First-principles data

Ga₄Ge₄Te₃S [#6] / r2SCAN+D3(BJ) / calculated smallest direct gap 0.682 eV
Al₇GaP₂As₆ [#25] / r2SCAN-L (remark: doubtful: it includes the strain energy of another functional's geometry) / formation energy -0.61 eV per atom
BiSeI [P21/m] / rev-vdW-DF2 (remark: without LO-TO splitting) / highest zone-center phonon frequency 170 cm⁻¹ [experimental value: BiSeI (Pnma): highest zone-centre phonon 181 cm⁻¹ (film, Raman)]
Hf4ScGaN2 [P-6m2], -1% uniaxial strain along [1-100] / r2SCAN meta-GGA / density of states within about 0.2 eV of the Fermi level 0.488 states/eV per atom / energy relative to the unstrained cell 1.363 meV/atom / uniaxial stress, positive in tension -2.520 GPa
cobalt nickel silicide (Co₃Ni₂Si₅) [#123] / r2SCAN+rVV10 / density of states within about 0.2 eV of the Fermi level 0.366 states/eV per atom / spin polarisation near the Fermi level -42.13 % / largest spin moment on one atom 0.902 μB
KLaTi2O6 [Fm-3m] / DFT (PBEsol) / mean electron effective mass 0.54 electron masses
intermetallic CoRuCuAl₂ [#99], shear strain of +1.8% between the [001] and [100] directions / HSE03 / density of states within about 0.2 eV of the Fermi level 0.539 states/eV per atom
Mg3LiHg2 [P4/mmm] / PET-OMat-S (machine-learned potential) / shear modulus (Hill average) 15.34 GPa / Young's modulus (Hill average) 40.43 GPa / elastic constant C11 47.08 GPa / elastic constant C12 33.89 GPa / elastic constant C13 28.92 GPa / elastic constant C33 56.12 GPa
intermetallic MnPt₇ [#139], under uniaxial strain of +0.5% in the [110] direction / r2SCAN meta-GGA / density of states within about 0.2 eV of the Fermi level 0.974 states/eV per atom / spin polarisation near the Fermi level 16.25 % / largest spin moment on one atom 4.071 μB / energy relative to the unstrained cell 0.255 meV/atom / uniaxial stress, positive in tension 1.177 GPa
Zn₂Hg₂SSe₃ [#160], fixed Cd₂Hg₂SSe₃ cell / DFT (PBEsol) / calculated band gap 0.00 eV
Ge₃Pb₆C [#160] / LAK (remark: doubtful: it includes the strain energy of another functional's geometry) / formation energy 0.55 eV per atom
molybdenum tantalum selenide (Mo₃TaSe₈) [#164] / rev-vdW-DF2 / density of states within about 0.4 eV of the Fermi level 0.489 states/eV per atom
HgZnTe2 [P3m1] / B1WC / calculated band gap 0.66 eV
iridium silicide (Ir₃Si₄) [#12] / DFT (PBEsol) / formation energy -0.52 eV per atom
intermetallic Nb₂WTa₅ [#44] / r2SCAN meta-GGA / density of states within about 0.2 eV of the Fermi level 1.153 states/eV per atom
barium iridium platinum selenide (Ba₂IrPtSe₆) [#225], under an applied pressure of 4 GPa / DFT-LDA / density of states within about 0.2 eV of the Fermi level 1.048 states/eV per atom
intermetallic Co₆Zn₃Al₂Ga [#65], fixed Ir₆Zn₃Al₂Ga cell / GAM / density of states within about 0.4 eV of the Fermi level 1.435 states/eV per atom
BeCd3S4 [P-43m] / HSE06 hybrid DFT (remark: doubtful: it includes the strain energy of another functional's geometry) / formation energy -0.80 eV per atom
Sc₂GeSe [#63] / r2SCAN meta-GGA / density of states within about 0.2 eV of the Fermi level 0.424 states/eV per atom
C₁₀H₄Br₂N₄S₄ [#14], under an applied pressure of 1 GPa / r2SCAN+D3(BJ) (remark: without LO-TO splitting) / highest zone-center phonon frequency 3239 cm⁻¹
PbSi₄O₉ [#188] / r2SCAN meta-GGA / hole mass (harmonic mean over directions) 2.861 m_e / shear modulus (Hill average) 62.23 GPa / Young's modulus (Hill average) 164.2 GPa / elastic constant C11 238.0 GPa / elastic constant C12 82.45 GPa
lutetium nickel selenide (LuNi₆Se₈) [#225] / r2SCAN meta-GGA / volume 23.9 Å³ per atom
silver indium manganese telluride (AgInMnTe₂) [#119] / r2SCAN meta-GGA / largest spin moment on one atom 4.172 μB
intermetallic TaNi₇ [#225] / BLYP (remark: doubtful: it includes the strain energy of another functional's geometry) / formation energy -0.07 eV per atom